{"compound": "NaNpCO5", "space_group": "Pmn21", "system": "neutral O vacancy (site 3 of 4), 32-atom cell", "method": "HSE06", "calculated occupied-unoccupied gap [eV]": 1.201, "total magnetization of the cell [μ_B]": 10, "maximum local spin moment [μ_B]": 2.647}
{"compound": "CuAlF6", "space_group": "R-3", "method": "SevenNet-l3i5 (machine-learned potential)", "bulk modulus K [GPa]": 39}
{"compound": "monoclinic indium germanate", "system": "Pt atom occupying an In lattice site, 1 out of 6", "method": "rev-vdW-DF2", "calculated occupied-unoccupied gap [eV]": 0.355}
{"compound": "Co5Mo", "space_group": "P-62m", "system": "Ir atom occupying a Co lattice site (next to 9 Co and 3 Mo), 1 out of 30", "method": "r2SCAN", "remark": "doubtful", "DOS within ~0.4 eV of E_F [states/eV per atom]": 1.002, "spin polarization around the Fermi energy [%]": -35.30, "maximum local spin moment [μ_B]": 1.640}
{"compound": "Sn2Ni3Sb", "space_group": "Cmcm", "method": "PBEsol", "cell volume per atom [Å³ per atom]": 16.7}
{"compound": "Ni8PtCo2 (001)", "space_group": "C2/m", "system": "thickness t = 5.4 Å", "method": "r2SCAN", "DOS within ~0.2 eV of E_F [states/eV per atom]": 1.144, "spin polarization around the Fermi energy [%]": -71.90, "maximum local spin moment [μ_B]": 2.158}
{"compound": "Ga4PtRu3", "space_group": "R-3m", "system": "neutral missing Ga atom (8-fold site), supercell size: 32 atoms, reference: pure elements", "method": "PBEsol", "remark": "doubtful", "ΔE_f [eV]": 2.65}
{"compound": "Ga2TeSe", "space_group": "C2/m", "method": "HSE06+D3(BJ)", "remark": "doubtful: it includes the strain energy of another functional's geometry", "ΔH_f [eV per atom]": -0.51}
{"compound": "MgAgBi", "space_group": "P4/nmm", "system": "(001) surface, 13.7 Å film", "method": "LDA", "remark": "doubtful: it includes the strain energy of another functional's geometry", "γ_surf [J/m^2]": 0.43}
{"compound": "Zr3Zn3N", "space_group": "Fd-3m", "system": "V substituting for Zr, 1 in 12", "method": "MACE-MPA-0 (machine-learned potential)", "substitution energy E_sub [eV]": 1.01}
{"compound": "CoMg4Zn4", "space_group": "P-6", "method": "PET-OMat-S (machine-learned potential)", "bulk modulus K [GPa]": 50}
{"compound": "BiMg2N", "space_group": "R-3m", "method": "PBEsol", "DOS within ~0.2 eV of E_F [states/eV per atom]": 0.126, "isotropic shear modulus μ (Hill approximation) [GPa]": 37.73, "modulus of elasticity (Hill average) [GPa]": 96.97, "elastic constant C11 [GPa]": 200.1, "elastic constant C12 [GPa]": 58.66, "elastic constant C13 [GPa]": 14.12}
{"compound": "Hg2Ca3As2P2", "space_group": "Cm", "method": "r2SCAN", "cell volume per atom [Å³ per atom]": 23.2}
{"compound": "CoSnMgF6", "space_group": "P312", "method": "r2SCAN", "ΔH_f [eV per atom]": -2.77}
{"compound": "Au2ThSi2", "space_group": "I4/mmm", "method": "LDA", "ΔH_f [eV per atom]": -0.63}
{"compound": "Be2GeSiAs2P2", "space_group": "P1", "method": "OFR2", "effective mass of electrons [m_e]": 0.32}
{"compound": "MnSe2O5", "space_group": "C2/c", "system": "neutral missing Mn atom, supercell size: 32 atoms, reference: pure elements", "method": "r2SCAN", "remark": "doubtful: two programs disagree under PBEsol", "ΔE_f [eV]": 4.20}
{"compound": "VGeSb", "system": "(100)-oriented film, slab thickness of about 7 Å, indexed in the ordered cell, V atoms nearest the surface replaced with Nb", "method": "PBEsol", "electron work function [eV]": 4.32}
{"compound": "SbTeBr", "space_group": "P3m1", "method": "r2SCAN+D3(BJ)", "a-axis length [Å]": 4.186, "c-axis length [Å]": 6.671}
{"compound": "infinite-layer CuCaO2", "system": "Cd atom occupying a Cu lattice site, 1 out of 8", "method": "LDA", "DOS within ~0.4 eV of E_F [states/eV per atom]": 0.166}
{"compound": "wolframite-type FeMoO4", "space_group": "P2/c", "system": "(001) surface, 4.9 Å film", "method": "PBEsol", "electron work function [eV]": 5.39}
{"compound": "PtPdGe (100)", "space_group": "P4/nmm", "system": "thickness t = 5.7 Å", "method": "MS-B86bl", "remark": "doubtful", "DOS within ~0.2 eV of E_F [states/eV per atom]": 0.436}
{"compound": "Ba2MgF6", "space_group": "I4/mmm", "method": "r2SCAN+SOC", "effective mass of electrons [m_e]": 0.68}
{"compound": "Al8Fe4Zr", "space_group": "C2/m", "system": "neutral Fe antisite on the Al site (14-fold site), 26-site supercell", "method": "r2SCAN", "DOS within ~0.4 eV of E_F [states/eV per atom]": 0.464, "spin polarization around the Fermi energy [%]": -28.52, "total magnetization of the cell [μ_B]": 16.09, "maximum local spin moment [μ_B]": 2.902}
{"compound": "ZnCd4O5 (11-20)", "space_group": "R3m", "system": "thickness t = 7.0 Å", "measured": "Cd0.8Zn0.2O (alloy, Fm-3m): optical gap 2.52 eV (film, Optical gap)", "method": "PBEsol", "calculated band-gap energy [eV]": 0.70}
{"compound": "Sc2VPt9", "space_group": "P4/mmm", "system": "neutral Pt vacancy (site 2 of 4), 24-atom cell", "method": "PBEsol", "DOS within ~0.4 eV of E_F [states/eV per atom]": 0.604, "spin polarization around the Fermi energy [%]": 21.47}
{"compound": "Al3InP2Sb2", "space_group": "P3m1", "method": "HSE06", "calculated lowest direct bandgap [eV]": 0.991, "hole effective mass (harmonic mean over directions) [m_e]": 0.266}
{"compound": "C3NH5Br", "space_group": "P-1", "system": "free-standing 2D crystal, 1L", "method": "r2SCAN", "remark": "doubtful", "effective mass of electrons [m_e]": 2.20}
{"compound": "SiSSe", "space_group": "P21/c", "system": "free-standing 2D crystal, 2 monolayers", "method": "HSE06+D3", "cleavage energy [J/m^2]": 0.16}
{"compound": "AlZn2CaSi (010)", "space_group": "Imm2", "system": "thickness t = 12.3 Å", "method": "HSE06", "remark": "doubtful: it includes the strain energy of another functional's geometry", "γ_surf [J/m^2]": 0.96}
{"compound": "In2CuAsTe2", "space_group": "I-4m2", "method": "PBEsol", "bulk modulus K [GPa]": 52}
{"compound": "stannite-type SnHgCu2Se4", "system": "Be atom occupying a Sn lattice site, 1 out of 4", "method": "BEEF-vdW", "remark": "doubtful: the moment doesn't fit the electron count, so bands are partly filled on this k-mesh", "calculated occupied-unoccupied gap [eV]": 0.000}